First-principles data

When the (110) surface of Ti2NbSn [Cmcm] is calculated with PBEsol, the E_surf is 1.70 J/m^2.
We ran at 0 K, r2SCAN on zinc-blende ZnTe and found that its largest clamped electro-optic coefficient is 4.46 pm/V, its maximum n³r (clamped) is 98.0 pm/V and its maximum ratio of clamped n³r to the dielectric constant in the field direction is 9.33 pm/V.
We ran r2SCAN+U on wolframite-type MnMoO4 [P2/c] and found that its r2SCAN+U BTE phonon MFP at 50% thermal conductivity accumulation at 300 K is 11.5 nm, its four-phonon scattering fraction for heat-carrying modes at 300 K from the Boltzmann transport equation with r2SCAN+U is 5.9 % and its fraction of bulk lattice thermal conductivity retained at a grain size of 50 nm (300 K, r2SCAN+U) is 73.2 %.
We ran r2SCAN, of the electrons alone, at long wavelengths on AgLa3GeS7 [P63] and found that its birefringence Δn is 0.007 and its RI is 2.591.
When Al2MgTe4 [I-4] (temperature: 300, carriers: electrons, doping: 19) is calculated with strained cells' stresses (r2SCAN+rVV10), the longitudinal elastic constant c_l (input to AMSET) is 55 GPa.
We ran r2SCANh, of the electrons alone, at long wavelengths on RbNb3O12Te2 [Pbcm] and found that its birefringence Δn is 0.112 and its RI is 2.068.
When zinc-blende AlAs [F-43m] is calculated with PBEsol, the maximum thickness-shear electromechanical coupling coefficient k² is 0.1 %, the maximum e31,f is 0.05 C/m² and the maximum piezoelectric energy-harvesting FOM (e31,f)²/(ε_0ε_r) is 0.0 GPa.
When the (105) facet of InZnGeAs3 [I-42d] is calculated with r2SCAN, the E_surf is 0.69 J/m^2.
When MoSc2O6 [P321] is calculated with r2SCAN, of the electrons alone, at long wavelengths, the birefringence Δn is 0.093 and the RI is 2.321.
When monoclinic arsenic selenide is calculated with r2SCAN+rVV10, the maximum over directions of the lattice thermal conductivity (LTC) at 300 K using r²SCAN with a dispersion correction is 3.3 W/m-K.
Measurements on ZnSiAs2 (I-42d) find a thermal conductivity of 14 W/(m K) (300 K). We ran Boltzmann equation in r2SCAN on chalcopyrite zinc silicon arsenide and found that its off-diagonal share of the lattice thermal conductivity at 300 K from r2SCAN Boltzmann transport is 1.00 %, its ratio of largest to smallest principal lattice thermal conductivity at 300 K from the phonon Boltzmann equation at the r²SCAN level is 1.08, its minimum principal component of κ_ph(300 K) from the BTE at the r²SCAN level is 20.90 W/m-K, its mean relative spectral width of the phonon modes at 300 K from Boltzmann transport theory at the r²SCAN level is 0.50 % and its Tr(κ_L)/3 (r2SCAN, T = 300 K) is 22.01 W/m-K.
We ran r2SCAN on Zr4BN [I-4m2] and found that its shear modulus of elasticity is 82 GPa and its elastic modulus is 204 GPa.
We ran r2SCAN on AlFe3Si2 [P6/mmm] and found that its K_0 is 148 GPa.
When SnGaCa [P63/mmc] is calculated with r2SCAN, the TDDFT absorption depth at 30.4 nm is 21.8 nm, the TDDFT absorption depth at 58.4 nm is 117.4 nm, the TDDFT reflectance at 30.4 nm is 0.58 % and the TDDFT reflectance at 58.4 nm is 0.20 %.
We ran r2SCAN on CuCoHf2Ge2 [P3m1] and found that its light transmittance τ_v of a layer of thickness 10 nm under daylight illumination is 19 %, its localized surface plasmon resonance quality factor −ε_1/ε_2 at 633 nm is 0.00, its R(633 nm) is 51 %, its absolute reflectance anisotropy between polarizations at 633 nm is 7 points, its mean interband contribution to Im ε between 800 and 2500 nm is 17.7 and its volume-normalized absorption cross-section of a small spherical particle in water, averaged over λ = 700–1350 nm is 3.08 μm² per μm³.
We ran r2SCAN+U on VScO3 [Ibca] (temperature: 300) (remark: without scattering by spins) and found that its largest eigenvalue of κ_lat (r2SCAN+U, phonon BTE, T = 300 K) is 16.93 W/m-K, its r2SCAN+U BTE mean phonon thermal conductivity at 300 K neglecting phonon-isotope scattering is 16.31 W/m-K, its a-axis lattice thermal conductivity κ_lat at 300 K (r2SCAN+U, phonon BTE) is 16.76 W/m-K, its b-axis lattice thermal conductivity κ_l at T = 300 K from Boltzmann transport theory at the r²SCAN+U level is 16.93 W/m-K and its κ_L along c at 300 K (r2SCAN+U, phonon BTE) is 15.22 W/m-K.
When the (20-21) surface of beta-Nb2C [P-31m] is calculated with r2SCAN, the E_vac − E_F is 3.35 eV.
We ran r2SCAN on FeMnNiO4 [Imma] and found that its V/N is 10.2 Å³ per atom.
We ran r2SCAN+rVV10 on CaBi2O4 [C2/m] and found that its shear modulus of elasticity is 32 GPa and its elastic modulus is 81 GPa.
We ran r2SCANh, of the electrons alone, at long wavelengths on Zr5SrO11 [P21/c] and found that its birefringence Δn is 0.048 and its RI is 1.949.
We ran r2SCAN on the (001) facet of Er2O2Te [I4/mmm] (remark: may be polar) and found that its E_surf is 1.68 J/m^2.
We ran r2SCAN+rVV10 on Cu2LaSb2 [P4/nmm] and found that its formation energy per atom is -0.58 eV per atom.
When ZnGeP2 (I-42d) is measured, the band gap is 2.2 eV. We ran r2SCANh on chalcopyrite ZGP and found that its calculated energy band gap is 1.92 eV.
When Pd2Ge [I4/mmm] is calculated with isotropic Eliashberg theory in r2SCAN, the T_c from the isotropic Eliashberg equations using r2SCAN with any SOC correction applied is 0.0 K.